{"formula": "rubidium scandium ruthenium oxide (Rb2ScRuO6)", "sg": "No. 225", "xc": "MS0", "theoretical band-gap energy [eV]": 0.0}
{"formula": "C16H10ZnN4S4", "sg": "C2", "case": "+1% biaxial strain in the (010) plane", "xc": "rVV10", "cell volume per atom [A^3/atom]": 12}
{"formula": "cobalt gallium germanide (Co4Ga3Ge)", "sg": "No. 146", "xc": "optPBE-vdW", "remark": "doubtful: it includes the strain energy of another functional's geometry", "E_form [eV atom⁻¹]": -0.2}
{"formula": "palladium phosphide (Pd2P)", "sg": "No. 36", "xc": "r2SCAN meta-GGA", "elastic-constant Debye temperature TD [K]": 257.8}
{"formula": "intermetallic Ba2Pd4AuBi3", "sg": "No. 115", "xc": "AM05", "theoretical band-gap energy [eV]": 0.0}
{"formula": "C4H6O4", "sg": "No. 14", "xc": "rVV10", "cell volume per atom [A^3/atom]": 9, "expt.": "volume 8.82 Å³/atom (260 K, diffraction)"}
{"formula": "intermetallic Ti8NiZn3", "sg": "No. 123", "xc": "r2SCAN+rVV10", "cell volume per atom [A^3/atom]": 16}
{"formula": "scandium bismuth sulfide (Sc5Bi4S)", "sg": "No. 139", "xc": "SevenNet-0 (machine-learned potential)", "E_form [eV atom⁻¹]": -0.9}
{"formula": "Ni2AgCu2Al5", "sg": "C2/m", "case": "+1.2% biaxial strain in the (010) plane", "xc": "DFT (PBEsol)", "remark": "doubtful", "strain energy [meV per atom]": 2.833}
{"formula": "In5P2Bi2Sb", "sg": "No. 5", "case": "-1.5% biaxial strain in the (001) plane", "xc": "r2SCAN meta-GGA", "cell parameter a [Å]": 13.95, "b-axis length [Å]": 6.281, "c lattice constant [Å]": 9.972, "ρ [g/cm3]": 6.173, "mean nearest-neighbour distance [Å]": 2.655, "minimum distance from Sb to its nearest neighbors [Å]": 2.811}
{"formula": "gamma-Cu3Sn", "sg": "Fm-3m", "case": "at 4 GPa", "xc": "r2SCAN meta-GGA", "cell parameter a [Å]": 6.027, "ρ [g/cm3]": 9.384, "mean nearest-neighbour distance [Å]": 2.610, "minimum distance from Sn to its nearest neighbors [Å]": 2.610, "longest Sn bond length in the first coordination shell [Å]": 2.610, "ΔV/V [%]": -2.908, "expt.": "Cu3Sn (D0_3, Fm-3m) at ambient pressure: a = 6.117 Å; Cu3Sn (phase not stated) at ambient pressure: density 8.9 g/cm³ (298 K)"}
{"formula": "RhCu6", "sg": "R-3m", "xc": "DFT (PBEsol)", "E_form [eV atom⁻¹]": 0.1}
{"formula": "ordered Ba0.5Sr0.5AgAs0.5Sb0.5", "sg": "No. 44", "xc": "r2SCAN meta-GGA", "electronic DOS in a window of about ±0.4 eV centered on the Fermi energy [states/eV per atom]": 0.051}
{"formula": "sodium indium iron oxide (Na2InFeO4)", "sg": "No. 10", "xc": "MACE-MPA-0 (machine-learned potential)", "modulus of rigidity (Hill average) [GPa]": 56.24, "Hill Young's modulus EH [GPa]": 141.9, "frequency of the highest optical mode at Γ in the computed cell [cm⁻¹]": 505.8, "Poisson's ratio νH in the Hill approximation": 0.262, "aggregate compressional wave velocity VP [km/s]": 6.016, "transverse wave speed cT in a polycrystalline solid [km/s]": 3.418}
{"formula": "Os4Sr2GeP3", "sg": "No. 38", "xc": "MACE-MPA-0 (machine-learned potential)", "cell volume per atom [A^3/atom]": 19}
{"formula": "intermetallic Ba2Zn3", "sg": "No. 166", "xc": "r2SCAN meta-GGA", "electronic DOS in a window of about ±0.2 eV centered on the Fermi energy [states/eV per atom]": 1.083}
{"formula": "MgZn3S3Te", "sg": "P3m1", "case": "+4.5% shear strain between [0001] and [1-100]", "xc": "PET-MAD-S 1.6+D3(BJ) (machine-learned potential)", "strain energy [meV per atom]": 2.878, "shear stress [GPa]": 0.893}
{"formula": "intermetallic MnFe4Al3", "sg": "No. 123", "case": "+1% uniaxial strain along [001]", "xc": "HSE06 hybrid DFT", "theoretical band-gap energy [eV]": 0.0}
{"formula": "intermetallic VRu2Ga", "sg": "No. 131", "xc": "vdW-DF-cx", "remark": "doubtful", "electronic DOS in a window of about ±0.4 eV centered on the Fermi energy [states/eV per atom]": 0.467}
{"formula": "BaRhO6I", "sg": "P312", "xc": "r2SCAN meta-GGA", "remark": "doubtful: two programs disagree under PBEsol", "directional harmonic mean hole mass ⟨1/mh*⟩⁻¹ [m_0]": 4.225}
{"formula": "intermetallic PtNi15", "sg": "No. 187", "xc": "DFT (PBEsol)", "electronic DOS in a window of about ±0.4 eV centered on the Fermi energy [states/eV per atom]": 1.662, "degree of spin polarisation around EF [%]": -64.85, "largest local spin magnetic moment μ_spin [Bohr magnetons]": 0.680}
{"formula": "iron cobalt nickel boride (Fe2CoNiB4)", "sg": "No. 38", "case": "-0.5% biaxial strain in the (010) plane", "xc": "r2SCAN meta-GGA", "magnetic moment per atom [μB per atom]": 0.2}
{"formula": "intermetallic NiPd2Fe", "sg": "No. 123", "xc": "MACE-MPA-0 (machine-learned potential)", "cell volume per atom [A^3/atom]": 14}
{"formula": "intermetallic CoNiSn", "sg": "No. 216", "xc": "PET-OMat-S (machine-learned potential)", "remark": "not the ground state", "E_form [eV atom⁻¹]": 0.1}
{"formula": "sodium selenide", "sg": "No. 224", "xc": "HSE06 hybrid DFT", "electron effective mass [m_0]": 0.33}
{"formula": "AuI", "sg": "Cmcm", "xc": "HSE06+D3(BJ)", "K0 [GPa]": 17, "expt.": "AuI (P42/ncm): bulk modulus 18.1 GPa (295 K, synchrotron powder XRD in a diamond-anvil cell to 3.3 GPa)"}
{"formula": "PbZn3SSe3", "sg": "Pmm2", "case": "+0.5% uniaxial strain along [010]", "xc": "PET-MAD-S 1.6 (machine-learned potential)", "cell volume per atom [A^3/atom]": 25}
{"formula": "europium cobalt phosphide (EuCo4P3)", "sg": "No. 123", "xc": "optPBE-vdW", "cell volume per atom [A^3/atom]": 14}
{"formula": "Nb3MoN4", "sg": "P-6m2", "case": "+1.5% biaxial strain in the (0001) plane", "xc": "r2SCAN meta-GGA", "electronic DOS in a window of about ±0.2 eV centered on the Fermi energy [states/eV per atom]": 0.292, "strain energy [meV per atom]": 10.64, "average of the two in-plane principal stresses (tension taken as positive) [GPa]": 10.40}
{"formula": "yttrium lanthanum oxide (YLa3O6)", "sg": "No. 148", "xc": "HSE06 hybrid DFT", "theoretical band-gap energy [eV]": 5.2}
{"formula": "GeHBr3", "sg": "P63", "xc": "DFT-LDA", "directional harmonic mean hole mass ⟨1/mh*⟩⁻¹ [m_0]": 2.107}
{"formula": "TlGeSbBr6", "sg": "P312", "xc": "PET-OMAD-S (machine-learned potential)", "cell volume per atom [A^3/atom]": 35}